Computed values

Crystal, Symmetry, Theory, Result, measured
monoclinic C9H13NO6S, P2_1, r2SCAN+rVV10, rate of change of the band gap with pressure -48.7 meV/GPa; theoretical volumetric deformation potential of the energy gap 1.02 eV; theoretical aV (lowest direct gap) 0.95 eV; B 20.9 GPa, -
Sr2Ag2NiO2Se2, I4/mmm, r²SCAN, "rate of change of the band gap with pressure -11.1 meV/GPa; theoretical volumetric deformation potential of the energy gap 0.79 eV; theoretical aV (lowest direct gap) 1.00 eV; volume dependence of the magnetic moment, ∂ln m/∂ln V 0.10; B 71.1 GPa", -
monoclinic Ba4Bi2P, C2/m, r2SCAN+rVV10, "rate of change of the band gap with pressure -60.2 meV/GPa; theoretical volumetric deformation potential of the energy gap 1.49 eV; theoretical aV (lowest direct gap) 1.28 eV; volume dependence of the magnetic moment, ∂ln m/∂ln V 1.60; B 24.7 GPa", -
C6H16N2O7P2Zn, P-1, r2SCAN+rVV10, rate of change of the band gap with pressure 71.2 meV/GPa; theoretical volumetric deformation potential of the energy gap -1.82 eV; theoretical aV (lowest direct gap) -2.52 eV; B 25.5 GPa, -
triclinic C26H24CoN2O12, P-1, r2SCAN+rVV10, rate of change of the band gap with pressure -80.7 meV/GPa; theoretical volumetric deformation potential of the energy gap 1.41 eV; theoretical aV (lowest direct gap) 1.41 eV; B 17.5 GPa, -
monoclinic Ba3Ga2Sb4, C2/c, r2SCAN+rVV10, rate of change of the band gap with pressure -16.2 meV/GPa; theoretical volumetric deformation potential of the energy gap 0.56 eV; theoretical aV (lowest direct gap) 0.34 eV; B 34.7 GPa, -
BiCu2O2(AsO4), Pnma, r²SCAN, "rate of change of the band gap with pressure 9.1 meV/GPa; theoretical volumetric deformation potential of the energy gap -0.66 eV; theoretical aV (lowest direct gap) -0.64 eV; volume dependence of the magnetic moment, ∂ln m/∂ln V -0.04; B 72.8 GPa", -
tetragonal AgMg2InS4, I-42m, r²SCAN, rate of change of the band gap with pressure 48.1 meV/GPa; theoretical volumetric deformation potential of the energy gap -2.85 eV; theoretical aV (lowest direct gap) -2.85 eV; B 59.2 GPa, -
monoclinic C11H8N2S, P2_1, r2SCAN+rVV10, rate of change of the band gap with pressure -199 meV/GPa; theoretical volumetric deformation potential of the energy gap 2.14 eV; theoretical aV (lowest direct gap) 2.14 eV; B 10.7 GPa, -
(NH4)4P4S8·2H2O, Pbam, r2SCAN+rVV10, rate of change of the band gap with pressure -36.5 meV/GPa; theoretical volumetric deformation potential of the energy gap 0.66 eV; theoretical aV (lowest direct gap) 0.17 eV; B 18.0 GPa, -
C14H24Cl2N4O10, P-1, r2SCAN+rVV10, rate of change of the band gap with pressure -52.3 meV/GPa; theoretical volumetric deformation potential of the energy gap 0.92 eV; theoretical aV (lowest direct gap) 1.14 eV; B 17.7 GPa, -
monoclinic CsSbCl6, C2/c, r2SCAN+rVV10, rate of change of the band gap with pressure 38.0 meV/GPa; theoretical volumetric deformation potential of the energy gap -0.52 eV; theoretical aV (lowest direct gap) -0.52 eV; B 13.6 GPa, -
monoclinic CuMg2Nb2O8, C2/c, r²SCAN, "rate of change of the band gap with pressure -20.7 meV/GPa; theoretical volumetric deformation potential of the energy gap 2.83 eV; theoretical aV (lowest direct gap) 2.97 eV; volume dependence of the magnetic moment, ∂ln m/∂ln V -0.06; B 137 GPa", -
CaCrO4, I41/amd, r²SCAN, rate of change of the band gap with pressure -7.8 meV/GPa; theoretical volumetric deformation potential of the energy gap 0.61 eV; theoretical aV (lowest direct gap) 0.61 eV; B 78.4 GPa, "bulk modulus 103.7 GPa (powder, energy-dispersive X-ray diffraction in a diamond anvil cell)"
Rb2Mg(SeO4)2·6H2O, P21/c, r²SCAN, rate of change of the band gap with pressure 83.2 meV/GPa; theoretical volumetric deformation potential of the energy gap -2.09 eV; theoretical aV (lowest direct gap) -2.22 eV; B 25.2 GPa, -
monoclinic Mg3ZrTi2N6, C2/m, r²SCAN, rate of change of the band gap with pressure -4.8 meV/GPa; theoretical volumetric deformation potential of the energy gap 1.00 eV; theoretical aV (lowest direct gap) 0.79 eV; B 205 GPa, -
Cu2GaAlTe4, I-42m, r2SCAN+rVV10, rate of change of the band gap with pressure 40.7 meV/GPa; theoretical volumetric deformation potential of the energy gap -2.39 eV; theoretical aV (lowest direct gap) -3.54 eV; B 58.7 GPa, -
orthorhombic Al2SeO6, Pnnm, r²SCAN, rate of change of the band gap with pressure 39.6 meV/GPa; theoretical volumetric deformation potential of the energy gap -6.67 eV; theoretical aV (lowest direct gap) -6.67 eV; B 168 GPa, -
RbTaSiS5, P-1, r2SCAN+rVV10, rate of change of the band gap with pressure -135 meV/GPa; theoretical volumetric deformation potential of the energy gap 2.87 eV; theoretical aV (lowest direct gap) 2.87 eV; B 21.3 GPa, -
monoclinic Al4SiO8, C2/m, r²SCAN, rate of change of the band gap with pressure 43.8 meV/GPa; theoretical volumetric deformation potential of the energy gap -8.56 eV; theoretical aV (lowest direct gap) -8.74 eV; B 195 GPa, "Al4SiO8 (mullite, Pbam): bulk modulus 167.5 GPa (single crystal, 298 K, derived from single-crystal elastic constants, resonant ultrasound spectroscopy)"
cubic Na2MoO3(SeO3), P2_13, r²SCAN, rate of change of the band gap with pressure 33.5 meV/GPa; theoretical volumetric deformation potential of the energy gap -1.57 eV; theoretical aV (lowest direct gap) -1.43 eV; B 47.0 GPa, -
cubic Ag4(SO4)Te, P2_13, r²SCAN, rate of change of the band gap with pressure 91.0 meV/GPa; theoretical volumetric deformation potential of the energy gap -4.00 eV; theoretical aV (lowest direct gap) -3.13 eV; B 43.9 GPa, -
monoclinic MgSiSe3, P2_1/c, r2SCAN+rVV10, rate of change of the band gap with pressure -13.0 meV/GPa; theoretical volumetric deformation potential of the energy gap 0.30 eV; B 22.8 GPa, -
monoclinic Na2CrF4, P2_1/c, r2SCAN+U, "rate of change of the band gap with pressure 8.5 meV/GPa; theoretical volumetric deformation potential of the energy gap -0.42 eV; theoretical aV (lowest direct gap) -0.17 eV; volume dependence of the magnetic moment, ∂ln m/∂ln V 0.02; B 49.5 GPa", -